First-principles data

| crystal | symmetry | case | theory | atomic volume [Å³/atom] | experiment |
|---|---|---|---|---|---|
| HfTi₃NbN₅ | R3m, no. 160 | - | SevenNet-l3i5 (machine-learned potential) | 10.3 | - |
| CoNiAl2 | P4/mmm | +1% biaxial strain in the (001) plane | DFT-PBEsol | 11.6 | - |
| SnSi5 | P3m1 | - | DFT (LDA) | 21.5 | - |
| matlockite (PbFCl) | P4/nmm | -3% biaxial strain in the (001) plane | SevenNet-l3i5 (machine-learned potential) | 20.8 | unstrained PbFCl (P4/nmm): volume 20.31 Å³/atom (diffraction) |
| ordered Ge₀.₂₅Si₀.₇₅ | R3m, no. 160 | ε_biax = +2.4% in the (0001) plane | Tersoff (force field) | 21.4 | - |
| ZrTaMo₂Si₄ | Pmm2, no. 25 | - | DFT-PBE | 16.0 | - |
| Si₂GeO₆ | C2, no. 5 | ε_biax = +2.4% in the (001) plane | vdW-DF-C09 | 12.5 | - |
| Co5Pd3 | C2/m | -4.5% uniaxial strain along [010] | PET-OMat-S (machine-learned potential) | 12.5 | - |